Task: estimate the HSE06 result for Ag3Tl2BiO6 (C2/m).
Answer: theoretical smallest direct gap 2.498 eV

Q: What does SG4 give for GeSbAs2 (Cm) (remark: doubtful: it relaxed to a cell whose proportions differ from the given one's by over 8%)?
A: The formation energy is 0.0 eV/atom.

Task: estimate the HSE06 result for YInGa (P3m1) (remark: doubtful: it relaxed to a cell whose proportions differ from the given one's by over 8%).
Answer: volume 23 Å³/atom

Q: What does r²SCAN give for vacancy-ordered double perovskite cesium hafnium bromide (lattice fixed to that of Cs2HfCl6) (remark: without LO-TO splitting)?
A: The highest zone-center phonon is 214 cm-1.

Task: estimate the HISS result for Zr3TaC (Pm-3m).
Answer: volume 19 Å³/atom

Q: What does TASK give for Ti2PtNiGe2 (R3m) ([0001] axis strained uniaxially by +2%)?
A: The theoretical band gap is 0.9 eV.

Task: estimate the r2SCAN+SOC result for Mg3Ir2PtIn3 (P-62m).
Answer: volume 18 Å³/atom

Task: estimate the r2SCAN+D3(BJ) result for TaWMo2S8 (P3m1).
Answer: formation energy -1.1 eV/atom

Q: What does HSE12s+SOC give for CaYZn2 (Fm-3m)?
A: The theoretical band gap is 0.0 eV.

Task: estimate the PBEsol result for Pd4Pt2Ge3 (Amm2).
Answer: density of states within about 0.4 eV of the Fermi level 0.229 states/eV per atom, shear modulus (Hill average) 49.21 GPa, Young's modulus (Hill average) 136.0 GPa, highest zone-centre vibration of the computed cell 247.5 cm⁻¹, Poisson's ratio (Hill average) 0.382 and longitudinal speed of sound in a polycrystal 4.497 km/s

Task: estimate the vdW-DF3-opt2 result for Rb2ZrClI3Br2 (Cm).
Answer: volume 37 Å³/atom

Q: What does r²SCAN give for CaAuAl (P4/nmm)?
A: The resistivity from phonons at 300 K (in the basal plane) is 10.58 μΩ cm, the resistivity from phonons at 300 K (along c) is 68.61 μΩ cm, the electron-phonon coupling constant λ is 0.390 and the electrons' mean free path at 300 K is 9.041 nm.

Task: estimate the PBEsol result for LuSc3S4F4 (I4mm) (+0.75% (110) biaxial strain) (remark: doubtful).
Answer: mean electronic relative permittivity 8.095 and long-wavelength refractive index (mean over directions) 2.845

Q: What does r²SCAN give for HfNi2Si2 (I4/mmm)?
A: The lowest optical phonon at the zone centre (negative if imaginary) is 138.9 cm⁻¹.

Q: What does MACE-MPA-0 (machine-learned potential) give for Pb4CdS3Se2 (I4mm) (+1.5% (110) biaxial strain)?
A: The energy relative to the unstrained cell is 3.943 meV/atom and the mean in-plane stress, positive in tension is 1.461 GPa.

Q: What does r²SCAN give for silica (P6_322) ([0001] axis strained uniaxially by +0.8%) (remark: without LO-TO splitting)?
A: The highest zone-center phonon is 1251 cm-1.
Experiment gives unstrained SiO2 (rutile (stishovite), P42/mnm) a highest zone-centre phonon of 967 cm⁻¹ (Raman scattering).

Task: estimate the revTPSS result for Cu3Ti (Fm-3m).
Answer: formation energy -0.1 eV/atom

Task: estimate the PBEsol result for Bi2CrInO6 (R3).
Answer: lowest optical phonon at the zone centre (negative if imaginary) 84.76 cm⁻¹

Q: What does r²SCAN give for SrMgNBr (R-3m)?
A: The formation energy is -1.3 eV/atom.

Q: What does DD-RSH-CAM give for ordered AlP0.8As0.2 (I-4m2) (under 4 GPa)?
A: The theoretical band gap is 2.3 eV.

Q: What does MACE-MPA-0 (machine-learned potential) give for YOs2GeAs (I4mm)?
A: The lowest optical phonon at the zone centre (negative if imaginary) is 82.49 cm⁻¹.

Task: estimate the r²SCAN result for InAl3AsSb3 (Cm).
Answer: lowest optical phonon at the zone centre (negative if imaginary) 42.37 cm⁻¹

Q: What does rev-vdW-DF2 give for ordered CdS0.5Se0.5 (Cm)?
A: The formation energy is -0.6 eV/atom.

Q: What does r²SCAN give for Ir2CdAl (Cmmm)?
A: The lattice constant a is 4.262 Å, the lattice constant b is 4.266 Å, the lattice constant c is 6.586 Å, the density is 14.53 g/cm³, the mean distance to the nearest neighbour is 2.634 Å and the mean distance from Al to its 8 nearest neighbours is 2.571 Å.

Q: What does r²SCAN give for NaLuPoTe (P3m1) ((3+3) SL)?
A: The volume is 32 Å³/atom.

Q: What does r²SCAN give for cubic perovskite CsCaBr3 (Pm-3m) (+1% uniaxial strain along [001])?
A: The energy relative to the unstrained cell is 0.462 meV/atom and the uniaxial stress, positive in tension is 0.448 GPa.

Q: What does r²SCAN give for ZrTi3Ta4Si4 (Amm2) (remark: doubtful: the cell and its end members may not have kept one structure)?
A: The energy of mixing from ZrTaSi and TiTaSi in the I4/mmm structure is 15.22 meV/atom.

Q: What does vdW-DF-cx give for alpha-nitrogen (Pa-3) (under 2 GPa)?
A: The volume is 17 Å³/atom.

Q: What does PET-OMat-S (machine-learned potential) give for BaLa3Pd (I4mm)?
A: The elastic constant C44 is 9.18 GPa, the Poisson's ratio (Hill average) is 0.314, the longitudinal speed of sound in a polycrystal is 2.642 km/s, the transverse speed of sound in a polycrystal is 1.376 km/s and the elastic Debye temperature is 133.9 K.

Task: estimate the vdW-DF-cx result for cupric oxide (P4_2/mmc) (+4.5% biaxial strain parallel to (100), zero out-of-plane strain) (remark: without LO-TO splitting).
Answer: highest zone-center phonon 443 cm-1
In the lab, unstrained CuO (monoclinic tenorite, C2/c) shows a highest zone-centre phonon of 633.5 cm⁻¹ (powder, in situ Raman).

Q: What does PBEsol give for L12 TiIr3 (Pm-3m) (+2% biaxial strain in the (001) plane, other dimensions held) (remark: without LO-TO splitting)?
A: The highest zone-center phonon is 195 cm-1.

Task: estimate the HSE06+D3 result for SbNS2Cl6 (Immm) (under 2 GPa) (remark: without LO-TO splitting).
Answer: highest zone-center phonon 1589 cm-1